Relaxed structures from a DFT study of Mg on Sn's site in SnO2 (P42/mnm)

They can include metastable forms, forms that only their symmetry keeps from distorting, and reference structures, such as a clean host or a free molecule. Many lattices were held, and may come from another functional.

A supercell with the defect (1 Mg, 48 O and 23 Sn atoms, charge -1, net moment 1 μB), relaxed in r2SCAN:
72
Lattice="9.5296 0 0 0 9.5296 0 0 0 9.6208" pbc="T T T"
Mg 0 0 0
Sn 4.765 0 0
O 1.455 1.455 0
O 6.201 1.471 0
O 3.316 3.316 0
O 8.059 3.329 0
Sn 0 4.765 0
Sn 4.765 4.765 0
O 1.471 6.201 0
O 6.214 6.213 0
O 3.329 8.058 0
O 8.074 8.074 0
O 3.839 0.921 1.605
O 8.599 0.931 1.616
Sn 2.364 2.364 1.587
Sn 7.17 2.36 1.603
O 0.921 3.84 1.606
O 5.698 3.831 1.606
O 3.832 5.697 1.606
O 8.608 5.69 1.605
Sn 2.361 7.168 1.603
Sn 7.165 7.166 1.587
O 0.932 8.598 1.615
O 5.689 8.608 1.606
Sn 0 0 3.172
Sn 4.765 0 3.207
O 1.463 1.463 3.213
O 6.204 1.467 3.215
O 3.305 3.305 3.197
O 8.062 3.325 3.215
Sn -0.001 4.765 3.207
Sn 4.765 4.764 3.2
O 1.466 6.206 3.214
O 6.225 6.224 3.197
O 3.324 8.063 3.214
O 8.066 8.067 3.213
O 3.838 0.923 4.81
O 8.609 0.921 4.81
Sn 2.386 2.386 4.81
Sn 7.154 2.375 4.81
O 0.923 3.837 4.81
O 5.689 3.84 4.811
O 3.84 5.689 4.81
O 8.606 5.692 4.81
Sn 7.143 7.143 4.81
Sn 2.375 7.154 4.811
O 0.921 8.609 4.81
O 5.692 8.606 4.81
Sn 0 0 6.448
Sn 4.765 -0.001 6.414
O 1.463 1.463 6.408
O 6.206 1.466 6.406
O 3.305 3.305 6.424
O 8.064 3.324 6.406
Sn 0.001 4.765 6.414
Sn 4.764 4.765 6.42
O 1.467 6.204 6.406
O 6.225 6.225 6.424
O 3.325 8.062 6.406
O 8.067 8.066 6.408
O 3.84 0.921 8.015
O 8.598 0.932 8.005
Sn 2.365 2.364 8.034
Sn 7.168 2.361 8.018
O 0.921 3.839 8.016
O 5.698 3.832 8.015
O 3.831 5.698 8.015
O 8.609 5.689 8.015
Sn 2.36 7.17 8.018
Sn 7.166 7.165 8.034
O 0.931 8.599 8.005
O 5.69 8.608 8.016

A supercell with the defect (1 Mg, 128 O and 63 Sn atoms, charge -1, net moment 1 μB), relaxed in r2SCAN:
192
Lattice="-9.5296 -9.5296 0 9.5296 -9.5296 0 0 -9.5296 12.8278" pbc="T T T"
O -1.477 -15.723 0
Sn -0.004 -14.295 0
O -3.305 -12.835 0
O 1.452 -12.831 0
O -6.193 -11.007 0
O -1.455 -10.985 0
O 3.302 -10.982 0
Sn -4.765 -9.534 0
Sn 0 -9.53 0
Sn 4.765 -9.525 0
O -8.073 -8.072 0
O -3.302 -8.077 0
O 1.455 -8.074 0
O 6.193 -8.052 0
O -6.21 -6.211 0
O -1.452 -6.228 0
O 3.305 -6.224 0
Sn -4.765 -4.765 0
Sn 0.004 -4.764 0
Sn 4.765 -4.765 0
O -3.32 -3.319 0
O 1.477 -3.336 0
O -1.457 -1.457 0
Mg 0 0 0
O -0.934 -18.125 1.606
Sn -2.363 -16.696 1.601
Sn 2.367 -16.692 1.585
O -3.836 -15.223 1.605
O 0.927 -15.207 1.605
O -5.694 -13.366 1.605
O -0.92 -13.357 1.605
O 3.836 -13.366 1.606
Sn -7.166 -11.893 1.601
Sn -2.381 -11.911 1.605
Sn 2.382 -11.911 1.604
Sn 7.163 -11.896 1.584
O -8.595 -10.464 1.606
O 0.924 -10.453 1.608
O 5.678 -10.455 1.604
O -3.827 -10.45 1.605
O -5.678 -8.604 1.605
O -0.924 -8.606 1.608
O 3.827 -8.609 1.605
Sn -2.382 -7.148 1.604
Sn 2.382 -7.148 1.605
O -3.836 -5.693 1.606
O 0.92 -5.702 1.605
O -0.926 -3.852 1.604
Sn 0 -19.059 3.15
O -3.329 -17.59 3.213
O 1.463 -17.597 3.207
O 3.307 -15.752 3.194
O -1.469 -15.73 3.213
Sn -4.765 -14.294 3.203
Sn -0.002 -14.292 3.207
Sn 4.765 -14.294 3.202
O -8.061 -12.858 3.213
O -3.305 -12.835 3.211
O 1.454 -12.832 3.211
O 6.222 -12.836 3.194
O -6.201 -10.999 3.213
O -1.456 -10.985 3.212
O 3.303 -10.984 3.21
O 8.067 -10.992 3.207
Sn -4.762 -9.531 3.207
Sn 0 -9.529 3.217
Sn 4.762 -9.528 3.207
O -3.302 -8.076 3.211
O 1.456 -8.074 3.212
O -1.454 -6.227 3.211
O 3.305 -6.224 3.211
Sn 0.002 -4.767 3.207
O 0.924 -19.983 4.794
O -0.924 -18.136 4.794
O 3.845 -18.132 4.81
Sn -2.379 -16.68 4.805
Sn 2.384 -16.675 4.8
O -3.84 -15.219 4.813
O 0.928 -15.214 4.81
O 5.69 -15.22 4.809
O -5.689 -13.37 4.813
O -0.922 -13.363 4.814
O 3.839 -13.369 4.809
O 8.602 -13.374 4.81
Sn -7.15 -11.909 4.805
Sn -2.381 -11.91 4.816
Sn 2.381 -11.911 4.814
Sn 7.145 -11.914 4.8
O -3.833 -10.451 4.814
O 0.924 -10.453 4.823
O 5.685 -10.457 4.81
O -0.924 -8.606 4.823
O 3.834 -8.608 4.814
Sn -2.381 -7.149 4.814
Sn 2.381 -7.148 4.816
O 0.922 -5.696 4.814
O -1.459 -20.518 6.406
Sn 0 -19.059 6.39
O -3.308 -17.601 6.411
O 1.458 -17.6 6.406
O 6.221 -17.601 6.416
O -6.222 -15.752 6.419
O -1.458 -15.751 6.411
O 3.307 -15.752 6.409
O 8.072 -15.751 6.417
Sn -4.765 -14.294 6.413
Sn 0 -14.294 6.414
Sn 4.765 -14.294 6.414
O -8.072 -12.838 6.411
O -3.307 -12.837 6.419
O 1.458 -12.838 6.416
O 6.222 -12.837 6.409
O -6.221 -10.987 6.411
O -1.458 -10.988 6.422
O 3.308 -10.987 6.417
Sn -4.765 -9.53 6.414
Sn 0 -9.529 6.438
Sn 4.765 -9.53 6.414
O 1.459 -8.071 6.422
Sn 0 -4.765 6.414
O -0.922 -22.893 8.014
Sn -2.381 -21.44 8.011
Sn 2.381 -21.44 8.014
O -3.834 -19.981 8.014
O 0.924 -19.983 8.005
O -5.685 -18.132 8.018
O -0.924 -18.136 8.005
O 3.833 -18.137 8.014
Sn -7.145 -16.674 8.028
Sn -2.381 -16.678 8.014
Sn 2.381 -16.678 8.011
Sn 7.15 -16.68 8.023
O -8.602 -15.214 8.018
O -3.839 -15.22 8.018
O 0.922 -15.226 8.014
O 5.689 -15.219 8.015
O -5.69 -13.369 8.018
O -0.928 -13.374 8.018
O 3.84 -13.37 8.015
Sn -2.384 -11.914 8.028
Sn 2.379 -11.909 8.023
O -3.845 -10.457 8.018
O 0.924 -10.453 8.034
O -0.924 -8.606 8.034
Sn -0.002 -23.822 9.621
O -3.305 -22.364 9.616
O 1.454 -22.361 9.617
O -1.456 -20.515 9.615
O 3.302 -20.513 9.617
Sn -4.762 -19.061 9.621
Sn 0 -19.059 9.611
Sn 4.762 -19.057 9.621
O -8.067 -17.596 9.621
O -3.303 -17.605 9.617
O 1.456 -17.603 9.616
O 6.201 -17.59 9.615
O -6.222 -15.752 9.634
O -1.454 -15.757 9.617
O 3.305 -15.754 9.616
O 8.061 -15.73 9.615
Sn -4.765 -14.294 9.625
Sn 0.002 -14.297 9.621
Sn 4.765 -14.294 9.625
O 1.469 -12.858 9.615
O -3.307 -12.836 9.634
O -1.463 -10.992 9.621
O 3.329 -10.998 9.615
Sn 0 -9.53 9.678
O 0.926 -24.737 11.223
O -0.92 -22.886 11.223
O 3.836 -22.895 11.222
Sn -2.382 -21.441 11.223
Sn 2.382 -21.441 11.224
O -3.827 -19.979 11.223
O 0.924 -19.983 11.22
O 5.678 -19.985 11.223
O -5.678 -18.133 11.223
O -0.924 -18.136 11.22
O 3.827 -18.139 11.222
O 8.595 -18.125 11.221
Sn -7.163 -16.692 11.243
Sn -2.382 -16.678 11.224
Sn 2.381 -16.677 11.223
Sn 7.166 -16.696 11.226
O -3.836 -15.223 11.222
O 0.92 -15.232 11.223
O 5.694 -15.223 11.223
O -0.927 -13.382 11.223
O 3.836 -13.365 11.223
Sn -2.367 -11.896 11.243
Sn 2.363 -11.893 11.227
O 0.934 -10.464 11.222

A supercell with the defect (1 Mg, 48 O and 23 Sn atoms, charge -1, net moment 1 μB), relaxed in HSE06:
72
Lattice="9.5124 0 0 0 9.5124 0 0 0 9.5805" pbc="T T T"
O 1.423 1.423 0
O 6.182 1.469 0
O 3.288 3.288 0
O 8.04 3.329 0
Sn 4.759 4.759 0
Sn 9.5 4.771 0
O 1.469 6.182 0
O 6.193 6.193 0
O 3.329 8.04 0
O 8.016 8.016 0
Mg 9.415 9.415 0
Sn 4.771 9.5 0
O 3.799 0.916 1.58
O 8.595 0.945 1.608
Sn 7.166 2.345 1.596
Sn 2.417 2.419 1.643
O 0.916 3.8 1.581
O 5.671 3.813 1.599
O 3.813 5.671 1.599
O 8.598 5.669 1.607
Sn 2.346 7.166 1.596
Sn 7.15 7.151 1.58
O 0.946 8.596 1.608
O 5.668 8.598 1.607
Sn 0.006 0.007 3.143
O 1.479 1.479 3.193
O 6.179 1.469 3.2
O 3.322 3.322 3.219
O 8.042 3.321 3.203
Sn 4.779 4.779 3.191
Sn 9.508 4.751 3.196
O 1.468 6.18 3.2
O 6.225 6.225 3.185
O 3.32 8.042 3.203
O 8.055 8.054 3.194
Sn 4.75 9.508 3.196
O 3.826 0.92 4.79
O 8.606 0.925 4.79
Sn 2.377 2.377 4.79
Sn 7.14 2.365 4.79
O 0.92 3.826 4.79
O 5.694 3.848 4.79
O 3.849 5.694 4.79
O 8.596 5.684 4.79
Sn 2.365 7.14 4.79
Sn 7.149 7.149 4.79
O 0.925 8.606 4.79
O 5.684 8.596 4.79
Sn 0.007 0.007 6.437
O 1.479 1.479 6.387
O 6.18 1.468 6.38
O 3.322 3.322 6.361
O 8.042 3.32 6.377
Sn 4.779 4.779 6.389
Sn 9.508 4.75 6.384
O 1.469 6.179 6.381
O 6.226 6.225 6.396
O 3.321 8.042 6.377
O 8.054 8.055 6.386
Sn 4.751 9.508 6.384
Sn 2.419 2.418 7.938
O 3.8 0.916 7.999
O 8.597 0.946 7.972
Sn 7.166 2.346 7.984
O 0.916 3.799 8
O 5.671 3.812 7.982
O 3.813 5.671 7.982
O 8.598 5.669 7.973
Sn 2.346 7.166 7.984
Sn 7.151 7.151 8
O 0.945 8.595 7.972
O 5.669 8.598 7.973

A supercell with the defect (1 Mg, 48 O and 23 Sn atoms, charge -1, net moment 1 μB), relaxed in PBEsol:
72
Lattice="9.5435 0 0 0 9.5435 0 0 0 9.6478" pbc="T T T"
Mg 0 0 0
Sn 4.772 0 0
O 1.46 1.46 0
O 6.211 1.476 0
O 3.321 3.321 0
O 8.068 3.332 0
Sn 0 4.772 0
Sn 4.772 4.772 0
O 1.476 6.211 0
O 6.223 6.223 0
O 3.332 8.068 0
O 8.083 8.083 0
O 3.848 0.922 1.61
O 8.615 0.929 1.619
Sn 2.366 2.367 1.589
Sn 7.184 2.36 1.609
O 0.921 3.849 1.611
O 5.706 3.837 1.61
O 3.838 5.706 1.611
O 8.622 5.696 1.61
Sn 2.361 7.182 1.609
Sn 7.177 7.178 1.589
O 0.93 8.613 1.618
O 5.695 8.622 1.611
Sn 0 0 3.181
Sn 4.772 0.001 3.216
O 1.467 1.468 3.223
O 6.213 1.473 3.224
O 3.308 3.308 3.204
O 8.071 3.33 3.224
Sn -0.001 4.772 3.216
Sn 4.773 4.771 3.208
O 1.471 6.215 3.225
O 6.236 6.236 3.204
O 3.329 8.072 3.225
O 8.075 8.076 3.223
O 3.845 0.923 4.824
O 8.624 0.92 4.824
Sn 2.391 2.391 4.824
Sn 7.165 2.378 4.823
O 0.923 3.845 4.824
O 5.696 3.848 4.825
O 3.848 5.696 4.823
O 8.621 5.699 4.824
Sn 2.378 7.165 4.825
Sn 7.152 7.152 4.824
O 0.92 8.624 4.824
O 5.699 8.621 4.824
Sn 4.772 0 6.432
O 1.468 1.467 6.425
O 6.215 1.471 6.423
O 3.308 3.308 6.444
O 8.072 3.329 6.423
Sn 0.001 4.772 6.432
Sn 4.771 4.772 6.439
O 1.473 6.213 6.424
O 6.236 6.236 6.444
O 3.33 8.071 6.424
O 8.076 8.075 6.425
Sn 0 0 6.467
O 3.849 0.921 8.037
O 8.613 0.93 8.03
Sn 7.182 2.361 8.039
O 0.922 3.848 8.038
O 5.706 3.838 8.037
O 3.837 5.706 8.038
O 8.622 5.695 8.037
Sn 2.36 7.184 8.039
O 0.929 8.615 8.029
O 5.695 8.622 8.038
Sn 2.367 2.366 8.059
Sn 7.177 7.177 8.059
